Hf3PbO8 [Immm], -3% biaxial strain in the (001) plane, other dimensions held / HSE06 / calculated band gap 3.60 eV
InGaAl2N4 [I-42m], -2.4% biaxial strain in the (001) plane / r²SCAN / mean atomic volume 11.6 Å3/atom
Fr₂MoOBr₅ [I4mm] / PBEsol / bulk modulus 10 GPa
InAl3N2P2 [P3m1] / AM05 / calculated band gap 0.00 eV
Li₂TeF₆ [P3̄1m] / SevenNet-l3i5+D3(BJ) (machine-learned potential) / bulk modulus 54 GPa
Ca₄MgZnP₂As₂ [Cm] / MACE-MPA-0 (machine-learned potential) / mean atomic volume 23.8 Å3/atom
Cd2Mg5Se7 [R3m] / MACE-MPA-0+D3(BJ) (machine-learned potential) / elastic tensor component C44 13.30 GPa / Poisson's ratio (Hill) 0.357 / longitudinal sound speed in the polycrystalline material 4.193 km/s / isotropic aggregate VS 1.978 km/s / Debye temperature (elastic) 221.2 K
Y2Rh6BC [Fm-3m] / r²SCAN / E_form -0.72 eV per atom
KRbZnSe₂ [Ima2] / PBEsol / E_form -1.02 eV per atom
MgCd4Se5 [R3m], +2.4% biaxial strain in the (0001) plane / HISS / mean atomic volume 28.8 Å3/atom
ZrPdAuAl [Imm2] / r2SCAN+SOC (remark: doubtful: it includes the strain energy of another functional's geometry) / E_mix (ref. ZrAu₂Al and ZrPd₂Al, both Fm3̄m) -9.074 meV per atom
Al2SSe2 [I41md] / r2SCAN+rVV10 / mean atomic volume 26.8 Å3/atom
MgScAgNi [F4̄3m] / LDA / calculated band gap 0.00 eV
Co₂AlSi [Fm3̄m], (110) biaxial strain, ε = +0.8% / HISS / magnetic moment 0.37 μ_B/atom
TaNi [P21/m] / HSE06 / calculated band gap 0.00 eV
pyrite-type ZnO₂, (110) biaxial strain, ε = -0.5% / PBEsol+D3 / elastic strain energy 0.443 meV per atom / mean biaxial stress (tension positive) -1.468 GPa
c-BN, +3.6% uniaxial strain parallel to [111] / PBEsol / mean atomic volume 6.0 Å3/atom; vs observed: unstrained BN (F-43m): volume = 5.91 Å³/atom (diffraction)
K2Mg2SbP [P4mm], 1 + 1 superlattice / r²SCAN / me* 0.25 m₀
Al₆P₃As₂Sb [P3m1] / r²SCAN / mean atomic volume 22.7 Å3/atom
LiZrSe₂ [P3̄m1] / HSEsol / mean atomic volume 19.4 Å3/atom
Cu₂Ag₅ [C2/m] / PET-OMat-S (machine-learned potential) / shear modulus (VRH average) 21.91 GPa / VRH-averaged elastic modulus E 61.12 GPa / Poisson's ratio (Hill) 0.395 / longitudinal sound speed in the polycrystalline material 3.593 km/s / isotropic aggregate VS 1.497 km/s / Debye temperature (elastic) 199.4 K
Mg3Ir2ZnSi2 [P3m1] / r²SCAN / DOS within ~0.2 eV of EF 0.189 states/eV per atom
Ca₃LaFe₄C₄ [I4mm], (100) biaxial strain, ε = -0.5% / r2SCAN+SOC / mean atomic volume 16.2 Å3/atom
In₂S₃ [Imm2], +1% uniaxial strain parallel to [100] / r²SCAN / maximum first-shell bond length around sulfur 2.521 Å / average Poisson strain -0.274 %
Ag₃Al [P6̄m2] / PBEsol (remark: without LO-TO splitting) / highest Γ-point phonon frequency 289 cm⁻¹
RhSn₂ [Fm3̄m], (001) biaxial strain, ε = -1% / HISS / lowest optical-branch frequency at the BZ center (negative for an imaginary mode) 140.9 cm⁻¹
Ir₃Rh [P4/mmm] / PBEsol / DOS within ~0.2 eV of EF 1.000 states/eV per atom / mean Fermi speed 5.640 10⁵ m/s / direction-averaged Drude plasma frequency 9.535 eV / ωp (basal plane) 9.678 eV / Drude plasma frequency for light polarized along c 9.242 eV / direction-averaged resistivity scaling figure of merit (ρ0λ) 4.071 10⁻¹⁶ Ω m²
BaRhAsO₆ [P312] / SevenNet-0+D3(BJ) (machine-learned potential) / elastic tensor component C44 34.18 GPa / Poisson's ratio (Hill) 0.342 / longitudinal sound speed in the polycrystalline material 5.112 km/s / isotropic aggregate VS 2.504 km/s / Debye temperature (elastic) 342.6 K
Nb₄Au₃ [P6/mmm] / PBEsol / elastic tensor component C44 79.13 GPa / Poisson's ratio (Hill) 0.336 / longitudinal sound speed in the polycrystalline material 4.787 km/s / isotropic aggregate VS 2.382 km/s / Debye temperature (elastic) 306.9 K
SrYScTe₄ [P2/m], (001) biaxial strain, ε = +2.4% / PBEsol / lowest optical-branch frequency at the BZ center (negative for an imaginary mode) 44.70 cm⁻¹
LaCoAl₅ [P4/mmm], at 3 GPa / r²SCAN / DOS within ~0.2 eV of EF 0.250 states/eV per atom
PdNi₂Ga [P4/mmm], (110) biaxial strain, ε = -0.8% / HSE06 (remark: doubtful: it relaxed to a cell whose proportions differ from the given one's by over 8%) / mean atomic volume 12.8 Å3/atom